DFT results

Crystal & Space group & Case & Theory & Remark & Result & expt. \\
\hline
BaMg2SeS2 & Immm & +1.5% uniaxial strain along [001] & LDA & - & theoretical band gap 1.5 eV & - \\
TiNiCu & I4mm & - & RPA@r2SCAN & - & formation energy -0.3 eV per atom & - \\
ScSi$_2$NbO$_8$ & I$\bar{4}$m2 & - & TM & - & electron effective mass 1.95 electron masses & - \\
AlSiCN & P3m1 & - & PBEsol & without LO-TO splitting & highest zone-center phonon 792 cm⁻¹ & - \\
TaZnBi & I4/mmm & - & PET-OMat-S (machine-learned potential) & - & volume 21 Å³ per atom & - \\
HfMoGe$_4$ & C2/m & on the lattice of NbMoGe4 & HSE03 & - & density of states within about 0.2 eV of the Fermi level 0.265 states/eV per atom & - \\
Ca$_2$Pd$_2$Ag & Immm & - & r2SCAN+rVV10 & - & density of states within about 0.2 eV of the Fermi level 0.305 states/eV per atom & - \\
Ga$_2$BN$_2$P & Imm2 & +1% uniaxial strain along [001] & N12 & - & volume 11 Å³ per atom & - \\
Ti$_2$TaNbC$_4$ & P4mm & - & r2SCAN & - & density of states within about 0.2 eV of the Fermi level 0.250 states/eV per atom & - \\
CaInGe & P6$_3$/mmc & - & HSE06 & - & lowest optical phonon at the zone centre (negative if imaginary) -79.40 cm⁻¹ & - \\
HfRuCoAl & F-43m & - & LDA & - & volume 14 Å³ per atom & - \\
Mg$_5$ZnO$_6$ & P4/mmm & - & RS-DDH & - & theoretical smallest direct gap 6.588 eV & - \\
epsilon-Cu$_3$Sn & Pmmn & +1.6% biaxial strain in the (001) plane & LDA (VWN) & - & density of states within about 0.2 eV of the Fermi level 0.260 states/eV per atom & - \\
3R-WSe2 & R3m & - & HSE06+D3(BJ) & doubtful: it includes the strain energy of another functional's geometry & formation energy -0.6 eV per atom & WSe2 (P63/mmc): formation enthalpy = -190 kJ/mol (at 298 K) \\
Li$_2$CdSiTe$_4$ & I$\bar{4}$2m & - & PBEsol & doubtful & mean electronic relative permittivity 7.488; long-wavelength refractive index (mean over directions) 2.736 & - \\
Mg2Cd2HgS5 & Imm2 & - & PBEsol & - & electron effective mass 0.17 electron masses & - \\